## MnFe2Co (space group Fm-3m)
DFT-r2SCAN results
E$_{f}$: 0.0 eV atom⁻¹

## Rb2PbO3 (space group Cmc21)
DFT-r2SCAN results
magnetic moment per atom: 0.0 μ_B/atom

## FeAlIrO$_{6}$ (space group P312)
r²SCAN+U results
maximum atomic magnetic moment μ$_{max}$: 3.99 μ_B
volume magnetization μ$_{0M}$: 0.26 T
magnitude of the spin polarization at the Fermi level: 9 %
energy change from FM to the most stable non-FM ordering: 16 meV per magnetic atom

## Ti$_{5}$RuSb$_{3}$ (space group P6$_{3}$/mcm)
DFT-r2SCAN results
volumetric mass density: 7.23 g/cm³
cohesive energy of the solid: 4.65 eV atom⁻¹
N(E$_{F}$): 0.95 per eV per atom

## bismuth nickel oxide (space group R3c)
DFT-r2SCAN results
volume per atom: 11 Å3/atom

## LaBiIrO6 (space group P21)
DFT-r2SCAN results
volume per atom: 15 Å3/atom

## FeRuO(PO$_{4}$) (space group C2/c)
r²SCAN+U results
volumetric mass density: 4.90 g/cm³
ΔE vs. competing phases: 93 meV per atom

## CsAgF$_{6}$ (space group R$\bar{3}$), spin polarisation off
DFT-r2SCAN results
volumetric mass density: 4.21 g/cm³
cohesive energy of the solid: 2.63 eV atom⁻¹

## MgTe$_{2}$O$_{5}$ (space group Pbcn)
HSEsol results
volume per atom: 14 Å3/atom
measured: volume 14.44 Å³/atom (295 K, diffraction)

## HoScS$_{2}$ (space group R$\bar{3}$m)
DFT-PBE results
volumetric mass density: 5.92 g/cm³
ΔE vs. competing phases: 8 meV per atom
N(E$_{F}$): 0.50 per eV per atom

## olivine-type Ca$_{2}$SnS$_{4}$
DFT-r2SCAN results
E$_{f}$: -1.6 eV atom⁻¹

## HgNiMnO4 (space group Imma)
DFT-PBE results
magnetic moment per atom: 0.1 μ_B/atom

## BaCa$_{2}$Bi$_{2}$ (space group P$\bar{3}$m1)
r²SCANh results
E$_{f}$: -1.2 eV atom⁻¹

## antiperovskite Ca$_{3}$SnO (space group Pm$\bar{3}$m)
DFT-PBE results
E$_{f}$: -1.6 eV atom⁻¹

## PuNi3-type GdFe$_{3}$ (space group R$\bar{3}$m)
DFT-PBE results
E$_{f}$: -0.1 eV atom⁻¹
measured: formation enthalpy -37.2 kJ/mol, or -0.09639 eV/atom (298 K, solution calorimetry in molten Al)

## SrRbCl₃ (space group No. 62)
r²SCAN+rVV10 results
volumetric mass density: 3.09 g/cm³
ΔE vs. competing phases: 15 meV per atom
cohesive energy of the solid: 4.02 eV atom⁻¹